Computed values

ZrS₃ [P2₁/m, no. 11] by r²SCAN+D3(BJ) → calculated lowest direct bandgap 1.554 eV [measured: smallest direct gap 2.57 eV (ZrSe3 type, single crystal, E perpendicular to b, optical absorption)]
MgCdS₂ [P3m1, no. 156], +1% uniaxial deformation along [11̄00], cell otherwise fixed by HSE06@PBE → calculated lowest direct bandgap 2.789 eV
Sn₂HfTiO₆ [I4mm, no. 107] by r²SCAN → calculated lowest direct bandgap 2.485 eV
PbSrHfSnO₆ [Pmmm, no. 47] by HSE06@PBE → calculated lowest direct bandgap 4.733 eV
rock-salt CsCl [Fm3̄m, no. 225] by GW (G₀W₀@PBE) → calculated lowest direct bandgap 7.515 eV [measured: CsCl (CsCl type, Pm-3m): band gap 8.3 eV (mostly low-temperature values)]
AgLiTa₂O₆ [R3, no. 146] by GGA-PBE → calculated lowest direct bandgap 2.384 eV
GaAl₅N₆ [P3m1, no. 156] by r²SCAN → calculated lowest direct bandgap 4.171 eV
ZrO2 [Pbcn] by HSE06@PBE → calculated lowest direct bandgap 6.202 eV [measured: ZrO2 (monoclinic, P21/c): smallest direct gap 5.3 eV (electron energy loss spectroscopy)]
Cs₄GaNbBr₁₂ [R3̄m, no. 166], using the Cs₄InNbBr₁₂ cell parameters by HSE06@PBE → calculated lowest direct bandgap 1.864 eV
InSc3N4 [Pmm2], +3% biaxial strain in the (001) plane by GLLB-SC → calculated lowest direct bandgap 2.610 eV
MgHf₂O₅ [Cmcm, no. 63], 7.5 GPa by HSE06@PBE → calculated lowest direct bandgap 6.687 eV
BaPbTi₂O₆ [P4mm, no. 99] by revTPSS → calculated lowest direct bandgap 2.389 eV
MgCdSTe [P3m1, no. 156], (0001)-plane biaxial strain: +3% by GW (G₀W₀@PBE) → calculated lowest direct bandgap 1.590 eV
WMo₃S₈, sheet, uniaxially strained by +4.5% along a shortest lattice vector, transverse dimensions unchanged by GGA-PBE → calculated lowest direct bandgap 1.446 eV
CdAlGaS₄ [I4̄, no. 82] by mBJ → calculated lowest direct bandgap 3.724 eV
CaHfO₃ [Pm3̄m, no. 221], using the CaTiO₃ cell parameters by GGA-PBE → calculated lowest direct bandgap 3.910 eV
marcasite FeTe₂, uniaxial strain ∥ [010]: -3% by RPBE (remark: doubtful: the gap is so narrow that the bands may be crossed or inverted) → calculated lowest direct bandgap 0.635 eV
In₂GaAlAs₄ [Cm, no. 8] by GGA-PBE (remark: doubtful: the gap is so narrow that the bands may be crossed or inverted) → calculated lowest direct bandgap 0.038 eV
ZnGePSb [I2₁2₁2₁, no. 24], using the ZnSnPSb cell parameters by HSE → calculated lowest direct bandgap 0.259 eV
Ge₃Si [P6̄m2, no. 187], +2% uniaxial deformation along [0001], cell otherwise fixed by PBE0 → calculated lowest direct bandgap 1.565 eV
TiSnS₄, sheet by r²SCAN → calculated lowest direct bandgap 1.023 eV
B6P5N [Cm], +3% shear strain between [100] and [010] by DFT-LDA → calculated lowest direct bandgap 1.762 eV
Se [P3₁21, no. 152] by PBEsol+D4 → calculated lowest direct bandgap 0.250 eV [measured: smallest direct gap 1.95 eV (at an unstated temperature)]
MoWSe₄ [P6̄m2, no. 187] by PBE0 → calculated lowest direct bandgap 2.397 eV [measured: MoWSe4 (alloy, P63/mmc): smallest direct gap 1.56 eV (optical absorption at room temperature)]